DFT results

Task: estimate the HSE06@PBE result for a 2H-aluminium phosphide(10-10) slab (16.7 Å film).
Answer: computed smallest direct gap 2.692 eV
As measured, bulk AlP (F-43m) has a smallest direct gap of 3.62 eV.

Task: estimate the DFT (LDA) result for an isolated sheet of rhombohedral Ge1 Pb1 Sn1 Te4 in R3m (2 layers).
Answer: density of states within about 0.2 eV of the Fermi level 0.586 states/eV per atom

Q: What does PBE+D3(BJ) give for monoclinic Bi1 Sb5 Te9 in Cm?
A: The formation energy is -0.14 eV/atom.

Task: estimate the r2SCAN+D3(BJ) result for the (010) surface of Si2N2O in Cmc21 (5.5 Å film).
Answer: electron affinity 3.41 eV

Task: estimate the LAK result for a neutral W-site vacancy in trigonal Mo1 S2 Te2 W1 in P3m1 (24-atom cell, from the pure elements) (remark: doubtful: it includes the strain energy of another functional's geometry).
Answer: formation energy 3.12 eV

Q: What does DFT-PBEsol give for a rhombohedral Cd1 Ni1 Se2(11-20) slab in R3m (8.2 Å film) (remark: doubtful: it includes the strain energy of another functional's geometry)?
A: The surface energy is 0.29 J/m2.

Q: What does DFT-PBEsol give for an orthorhombic Al1 As1 Sc1 V1(100) slab in Pmn2<sub>1</sub> (5.6 Å film)?
A: The work function is 3.74 eV.

Task: estimate the PBEsol+D3(BJ) result for the (100) surface of AgCu2Sn in Ama2 (8.9 Å film) (remark: doubtful: it includes the strain energy of another functional's geometry).
Answer: surface energy 1.72 J/m2

Q: What does rev-vdW-DF2 give for rhombohedral Bi1 Ge1 Sb1 Se4 in R3m (remark: doubtful: the gap is so narrow that the bands may be inverted)?
A: The hole mass (harmonic mean over directions) is 0.246 m_e.

Task: estimate the PBE+D3(BJ) result for an isolated sheet of rhombohedral Br6 Ge1 Mg1 in R3 (1 layer) (remark: doubtful).
Answer: hole mass (harmonic mean over directions) 0.962 m_e

Q: What does DFT-PBEsol give for neutral Mo on the Se site in a sheet of Mo1 S1 Se1 (36-atom cell) (remark: doubtful)?
A: The ionization energy is 5.29 eV.

Task: estimate the r2SCAN+rVV10 result for orthorhombic C1 Hf1 N2 Ti2 in Immm.
Answer: density of states within about 0.2 eV of the Fermi level 0.320 states/eV per atom

Task: estimate the revPBE+D3(BJ) result for an isolated sheet of Ga3 S1 Te2 (remark: doubtful: it includes the strain energy of another functional's geometry).
Answer: energy of mixing from GaS and GaTe as such sheets 11.34 meV/atom

Q: What does HSE06@PBE give for a monoclinic ordered Ga<sub>0.75</sub>In<sub>0.25</sub>N(010) slab in Cm (6.6 Å film)?
A: The computed band gap is 2.15 eV.
In the lab, Ga0.75In0.25N (alloy, wurtzite, P63mc) shows a band gap of 2.71 eV (film, spectroscopic ellipsometry).

Task: estimate the DFT-HSE06 result for Ru incorporated on the In sublattice (next to 1 As and 3 P) in trigonal As1 In3 P2 in P3m1 (1 in 12) (remark: doubtful).
Answer: net spin moment of the cell 0.500 μB and largest spin moment on one atom 0.315 μB

Task: estimate the PBE+D3 result for hexagonal Ba1 Cs1 Na4 in P-6m2 (remark: doubtful: it includes the strain energy of another functional's geometry).
Answer: formation energy 0.02 eV/atom

Task: estimate the GLLB-SC result for an isolated sheet of monoclinic Pb1 S2 Sn1 in P2<sub>1</sub>/m (3 layers) (remark: doubtful: the cells may differ in a second way, such as a distortion that only some of them made, so their differences needn't come from the stated change).
Answer: mean electron effective mass 0.26 m_e

Q: What does DFT-PBEsol give for a monoclinic ordered Rb<sub>0.4</sub>K<sub>0.6</sub>Cl(010) slab in C2/m (5.3 Å film)?
A: The electron affinity is 1.27 eV.

Q: What does DFT-r2SCAN give for a neutral Pt vacancy (site 2 of 2) in Pt2Ni2GeSi3 in Pm (32-atom cell, from the pure elements) (remark: doubtful: it includes the strain energy of another functional's geometry)?
A: The formation energy is 1.97 eV.

Q: What does DFT-r2SCAN give for Zn incorporated on the In sublattice in orthorhombic Ga1 In2 P3 in Imm2 (1 in 10)?
A: The lattice constant a is 4.022 Å, the lattice constant b is 12.13 Å, the lattice constant c is 5.750 Å, the mean distance from the doped site to its 4 nearest neighbours is 2.386 Å and the change in volume per atom is -1.821 %.

Task: estimate the DFT-r2SCAN result for neutral interstitial Si in monoclinic ordered Ge<sub>0.1</sub>Si<sub>0.9</sub> in Cm (30-atom cell, Ge-rich) (remark: doubtful: it includes the strain energy of another functional's geometry).
Answer: formation energy 4.07 eV

Task: estimate the DFT-PBE result for the (11-20) surface plane of rhombohedral zinc silicon nitride (ZnSiN<sub>2</sub>) in R3m (6.1 Å film).
Answer: electron affinity 4.24 eV

Q: What does DFT-PBE give for Sr2TiSnO6 in P4/mmm?
A: The volume is 13.0 Å³/atom.

Q: What does revPBE give for P substituting for Te (10-fold site) in K5Te3 in P-1 (1 in 12) (remark: doubtful: it includes the strain energy of another functional's geometry)?
A: The substitution energy is 2.51 eV.

Q: What does DFT-PBE give for a GdFeO3-type lanthanum titanium trioxide(001) slab (5.5 Å film) (remark: doubtful: it includes the strain energy of another functional's geometry)?
A: The surface energy is 1.14 J/m2.

Q: What does DFT-r2SCAN give for Si incorporated on the P sublattice in trigonal Al2 N1 P1 in P3m1 (1 in 9)?
A: The substitution energy is 2.73 eV.

Q: What does DFT-r2SCAN give for the (11-20) surface plane of hexagonal titanium(II) sulfide (TiS) in P-6m2 (11.2 Å film) (remark: doubtful: it includes the strain energy of another functional's geometry)?
A: The surface energy is 1.87 J/m2.

Q: What does WC give for a D022 VPd<sub>3</sub>(100) slab in I4/mmm (7.6 Å film) (remark: doubtful)?
A: The surface energy is 2.27 J/m2.

Task: estimate the DFT-PBEsol result for triclinic Al2 Ga12 Li21 in P1 (middle pair).
Answer: shortest distance between the two Al atoms 4.362 Å

Q: What does PBE+D4 give for a sheet of Bi2Te2Se in R-3m (1 layer)?
A: The electron affinity is 4.33 eV.

Task: estimate the DFT (LDA) result for an anti-NiAs-type niobium mononitride(10-10) slab (7.7 Å film).
Answer: work function 3.32 eV
As measured, NbN (phase not stated) has a work function of 3.92 eV.

Q: What does DFT (LDA) give for the (11-20) surface plane of niccolite (nickel monoarsenide) (9.1 Å film) (remark: doubtful: it includes the strain energy of another functional's geometry)?
A: The surface energy is 1.31 J/m2.